DFT results

According to PBEsol, B2 nickel monoaluminide [Pm-3m, No. 221] has a density of states N(E) averaged over approximately EF ± 0.4 eV of 0.440 states/eV per atom, a Hill-averaged shear modulus GH of 80.68 GPa, a polycrystalline Young's modulus (Hill) of 209.6 GPa, an elastic constant C11 of 227.3 GPa, an elastic constant C12 of 146.6 GPa and an elastic constant C44 of 127.8 GPa. Experiment gives it a shear modulus of 71.5 GPa (polycrystal, 295 K), a Young's modulus of 184 GPa (B2, 298 K), a C11 of 212 GPa (B2, single crystal, 298 K), a C12 of 143.2 GPa (B2) and a C44 of 116.8 GPa (single crystal). According to SevenNet-l3i5 (machine-learned potential), intermetallic TiRuAl4 [Amm2, No. 38] has a volume of 15.1 A^3/atom. According to HSE06, TiNi5 [Cmmm] (remark: without LO-TO splitting) has an ω_max(Γ) of 277 cm-1. According to HSE06, CaAlGa3O7 [P1] (-1% uniaxial strain along [010]) (remark: without LO-TO splitting) has an ω_max(Γ) of 880 cm-1.